First-principles data

trigonal Cs₂Ga₂O(BO₃)₂ (space group #163) was studied in r2SCAN, where its energy of formation equals -2.3 eV/atom.
Ni2AlP (space group P21/c) was studied in r2SCAN, where its volume equals 12 Å³/atom.
ZrPtSn (space group F-43m) was studied in HSE06, where its computed band gap equals 1.3 eV.
Within HSE06, orthorhombic MgBeTe₂ (space group #33) is found to have a computed band gap of 3.2 eV.
Within r2SCAN, hexagonal Rb₂ZnSiH₆ (space group #186) is found to have a shear modulus of 4 GPa and a Young's modulus of 10 GPa.
Within r2SCAN, orthorhombic TlCO₃ (space group #63) is found to have a density of 6.09 g/cm³, a cohesive energy of 4.71 eV/atom and a states at Fermi level of 0.245 per eV per atom.
Within r2SCAN+D4, trigonal SbSeBr (space group #164) is found to have a computed band gap of 0.9 eV. Measurements on SbSeBr (SbSI type, Pnma) find a band gap of 1.84 eV.
Within r2SCAN, tetragonal Mg₃Pt₅Ge (space group #129) is found to have a volume of 16 Å³/atom.
monoclinic Zn₃V₂O₈ (space group #14) was studied in GW (G₀W₀@r2SCAN), where its computed band gap equals 5.3 eV. Experiment gives Zn3V2O8 (Cmce) a band gap of 2.96 eV (powder, UV-vis absorption edge with integrating sphere).
triclinic Pt₆Ag₂Sn₈H (space group #2) (spin polarization neglected) was studied in r2SCAN, where its energy of formation equals -0.4 eV/atom.
tetragonal Ca₆MgCu₂₂ (space group #107) was studied in r2SCAN, where its density equals 5.95 g/cm³, its energy above competing phases equals 62 meV/atom, its cohesive energy equals 3.50 eV/atom and its states at Fermi level equals 0.36 per eV per atom.
Within r2SCAN, monoclinic HfTi₂TaAu₂N₂ (space group #11) is found to have a density of 12.65 g/cm³, an energy above competing phases of 137 meV/atom, a cohesive energy of 6.08 eV/atom and a states at Fermi level of 0.52 per eV per atom.